Simulation summary

HSE predicts that As5Co3La3Ni3P (space group P2, monoclinic) (two solute atoms far from each other) has an average DOS within approximately ±0.4 eV of the Fermi level of 0.358 states/eV per atom.
vdW-DF3-opt1 gives Cd substituting for Zn in La4Pt3Zn (space group Pmm2) (1 in 4) (remark: doubtful: it includes the strain energy of another functional's geometry) a substitution energy E_sub of 0.21 eV.
r²SCAN gives a Hf substitutional on Zr (HfZr) (6-fold site) in Ge2Zr3 (space group P4/mbm, tetragonal) (dopant: Hf, 16.7%) an average DOS within approximately ±0.4 eV of the Fermi level of 0.672 states/eV per atom.
HSE gives F16La3Na3O2Sr3 (space group P1, triclinic) (two solute atoms far from each other) a lattice parameter a of 7.344 Å, a lattice constant b of 7.332 Å, a unit cell dimension c of 7.385 Å and a minimum distance between the two oxygen atoms of 4.536 Å.
HSEsol gives Ga2Al3N5 (space group C2/m) a calculated E_g of 3.84 eV. When Ga2Al3N5 (alloy, P63mc) is measured, the band gap is 5.0 eV (film, 10 K, band-edge photoluminescence peak).
GGA-PBEsol gives the (001) face of N5Zr4 (space group C2/m, monoclinic) (6.8-Å-thick slab) a work function Φ of 3.82 eV.
PET-OMat-S (machine-learned potential) predicts that Sc6Se5 (space group C2/m) has a bulk modulus B of 65 GPa.
HSE gives GeSiSn2 (space group P21/m, monoclinic) a cell volume per atom of 27.8 Å^3/atom.